Computed values

formula & space group & system & measured & theory & remark & result \\
\hline
rhombohedral Ni₃C & - & (0001) plane strained biaxially by +2.4% & - & MACE-MPA-0 (machine-learned potential) & - & energy relative to the unstrained cell 9.938 meV/atom; mean in-plane stress, positive in tension 6.419 GPa \\
ZnSnN₂ & No. 160 & - & - & PET-MAD-S 1.6 (machine-learned potential) & - & mean lattice thermal conductivity at 300 K 50.64 W/(m K); lattice thermal conductivity across the c axis at 300 K 57.70 W/(m K); lattice thermal conductivity along the c axis at 300 K 36.51 W/(m K); mean lattice thermal conductivity at 300 K with a single isotope of each element 61.20 W/(m K) \\
KBaAs & F-43m & - & - & PBEsol & - & lowest optical phonon at the zone centre (negative if imaginary) 105.0 cm⁻¹; birefringence (extraordinary less ordinary index) 0.000 \\
Fe₂CoNi & No. 22 & - & - & r2SCAN & - & density of states within about 0.4 eV of the Fermi level 0.737 states/eV per atom; spin polarisation near the Fermi level -64.92 %; largest spin moment on one atom 2.965 μB \\
SrZnO₂ & No. 166 & at 6 GPa & - & HSE06 & without LO-TO splitting & highest zone-center phonon frequency 806 cm⁻¹ \\
Ti3WZn2 & P4/mmm & on the lattice of Ti3WAl2 & - & PBEsol & - & theoretical band gap 0.00 eV \\
RbLiS & P-6m2 & - & RbLiS (P4/nmm): volume = 23.67 Å³/atom (diffraction) & r2SCAN & - & volume 25.1 Å³ per atom \\
Fr₂NaGaCl₅F & No. 107 & - & - & N12 & - & hole mass (harmonic mean over directions) 1.572 m_e \\
Pt9Al2Ga & P-3m1 & - & - & PET-OMat-S (machine-learned potential) & - & lowest optical phonon at the zone centre (negative if imaginary) 17.51 cm⁻¹ \\
Ca4N2BrI & R-3m & - & - & optB88-vdW & - & mean electron effective mass 0.58 electron masses \\
Ba₄SbCl₅ & No. 71 & - & - & vdW-DF-C09 & - & mean electron effective mass 0.40 electron masses \\
wurtzite BP & No. 186 & - & - & PET-OMat-S (machine-learned potential) & - & lowest optical phonon at the zone centre (negative if imaginary) 212.7 cm⁻¹ \\